Calculated properties

Sn₂WO₄ in P2₁/c, no. 14 | r2SCAN+rVV10 | atomic volume: 15.4 Å³ per atom
Cu₃WO₅ in C2/m, no. 12 | r2SCAN+U | atomic volume: 12.9 Å³ per atom
Nb₂Cu₂B in P-1, no. 2 | r²SCAN | atomic volume: 12.8 Å³ per atom
YScMnNiIr in I4/mmm, no. 139 | r²SCAN | atomic volume: 18.8 Å³ per atom
MgCdS₂ in Cmmm, no. 65 | r2SCAN+rVV10 | atomic volume: 24.8 Å³ per atom
VTlH in P2₁/m, no. 11 | r²SCAN | atomic volume: 14.9 Å³ per atom
Ba₂HfIrO₆ in P-3m1, no. 164 | r²SCAN | atomic volume: 14.1 Å³ per atom
Ti₂TaCN₂ in Immm, no. 71 | r²SCAN | atomic volume: 10.1 Å³ per atom
Ba3In2F12 in P4/mbm | r²SCAN | atomic volume: 15.1 Å³ per atom
Li₂BiIO₅ in P2₁2₁2₁, no. 19 | r²SCAN | atomic volume: 13.6 Å³ per atom
Ba₂SnMo₂N₄ in Cmcm, no. 63 | r²SCAN | atomic volume: 22.7 Å³ per atom
PtSb₂ in Pnnm, no. 58, NM calculation | r2SCAN+rVV10 | atomic volume: 23.5 Å³ per atom; vs experiment: PtSb2 (Pa-3): volume = 22.28 Å³/atom (diffraction)
BaLaMgF₇ in P2₁/c, no. 14, NM calculation | r2SCAN+U | atomic volume: 14.3 Å³ per atom
MgSc₂WO₄N₂ in P1, no. 1 | r²SCAN | atomic volume: 11.4 Å³ per atom
BaCoZnAs₂ in I-4m2, no. 119 | r²SCAN | atomic volume: 22.2 Å³ per atom
LiCa₂CuSeS₂ in R3m, no. 160 | r²SCAN | atomic volume: 19.9 Å³ per atom
Li₅CoO₄ in P2/c, no. 13 | r²SCAN | atomic volume: 7.7 Å³ per atom
CaMnSiO₅ in C2/c, no. 15 | r²SCAN | atomic volume: 10.8 Å³ per atom
Pd₂SnF₁₂ in R-3, no. 148 | r²SCAN | atomic volume: 14.0 Å³ per atom
PbAuScO₅ in P2₁2₁2₁, no. 19, NM calculation | r2SCAN+rVV10 | atomic volume: 13.4 Å³ per atom
Cr₂SnSe₅ in Cmc2₁, no. 36 | r2SCAN+rVV10 | atomic volume: 22.5 Å³ per atom
TlFeO₂ in P2₁, no. 4 | r2SCAN+U | atomic volume: 17.9 Å³ per atom
BaMgTiTe₄ in I-4, no. 82 | r²SCAN | atomic volume: 37.8 Å³ per atom
LaYMgO4 in P4122 | r²SCAN | atomic volume: 15.6 Å³ per atom
Ca₂TcSiO₆ in P2₁/c, no. 14 | HSE | atomic volume: 10.3 Å³ per atom
CaZrO in P4/nmm, no. 129 | r²SCAN | atomic volume: 17.0 Å³ per atom
Ge₃MoO₉ in P1, no. 1 | r²SCAN | atomic volume: 11.4 Å³ per atom
Mo₃B₂N₆ in Cmcm, no. 63, NM calculation | r²SCAN | atomic volume: 9.4 Å³ per atom
ErMo3 in P21/c | r²SCAN | atomic volume: 19.0 Å³ per atom
YMg₃AsP₂ in P-3m1, no. 164 | r2SCAN+rVV10 | atomic volume: 22.6 Å³ per atom
Zr₃MoN₆ in P2₁, no. 4 | r²SCAN | atomic volume: 12.6 Å³ per atom
Be₁₉N₁₂S in P6₃/mmc, no. 194 | r²SCAN | atomic volume: 7.2 Å³ per atom